Calculations on ordered Hg₀.₅Cd₀.₅Se (P3m1, no. 156) with PET-OMat-S (machine-learned potential) yield a B_0 of 42 GPa. With rVV10, we obtain for GeCr2SiTe6 (R3) a B_0 of 32 GPa. With DFT (PBE), we obtain for ordered Hg₀.₅Zn₀.₅ (P4/mmm, no. 123) a B_0 of 43 GPa. Calculations on δ′-NbN (initial space group P63/mmc) with r2SCAN meta-GGA yield a B_0 of 334 GPa. As measured, NbN (hexagonal epsilon-NbN, P63/mmc) has a bulk modulus of 373.3 GPa (ceramic, 300 K, ultrasonic interferometry).